Computed values

Q: What does HSE06+BSE give for Cs2MgC2O6 (space group R-3m)?
A: The binding energy of the lowest direct exciton is 1.467 eV and the refractive index at 589 nm with excitons is 1.673.

Q: What does LDA give for the Cu-Au compound CuAu (space group P-3m1) (remark: doubtful: it includes the strain energy of another functional's geometry)?
A: The formation energy is 0.1 eV/atom.
As measured, CuAu (P4/mmm) has a formation enthalpy of -18 kJ/mol.

Q: What does HSE06 give for zinc indium selenide (ZnIn2Se4) (space group P-42m)?
A: The lowest optical phonon at the zone centre (negative if imaginary) is 57.66 cm⁻¹.

Q: What does HSE06 give for AlAsO4 (space group P21) (same cell size and shape as AlPO4)?
A: The computed smallest direct gap is 6.394 eV.

Q: What does PBEsol give for Hf3TiRh4Sb4 (space group P-43m) (remark: without LO-TO splitting)?
A: The highest zone-center phonon frequency is 237 cm-1.

Q: What does r²SCAN give for SrTaP2O8 (space group C2/m) (same cell size and shape as SrVP2O8)?
A: The mean distance to the nearest neighbour is 1.645 Å and the mean distance from the Ta site to its 6 nearest neighbours is 2.021 Å.

Task: estimate the revTPSS result for gallium tin telluride (Ga2SnTe) (space group I-42d).
Answer: formation energy -0.1 eV/atom

Q: What does r²SCAN+D3(BJ) give for hafnium sulfide (HfS2) (space group R-3m)?
A: The lowest optical phonon at the zone centre (negative if imaginary) is 156.5 cm⁻¹, the mean lattice thermal conductivity at 300 K is 13.11 W/(m K), the lattice thermal conductivity across the c axis at 300 K is 18.34 W/(m K) and the mean lattice thermal conductivity at 300 K with a single isotope of each element is 13.19 W/(m K).

Q: What does vdW-DF give for GeBrI (space group C2/m)?
A: The volume is 35 Å³/atom.

Task: estimate the HISS result for La2Rh2AlSi (space group P4mm) (remark: without LO-TO splitting).
Answer: highest zone-center phonon frequency 337 cm-1

Q: What does PBEsol give for HfSi5C6 (space group R3)?
A: The static dielectric constant is 14.

Task: estimate the PBEsol result for Ba2InO3Cl (space group P4/nmm).
Answer: lowest optical phonon at the zone centre (negative if imaginary) 38.94 cm⁻¹, mean electronic relative permittivity 4.233, long-wavelength refractive index (mean over directions) 2.057 and birefringence (extraordinary less ordinary index) -0.018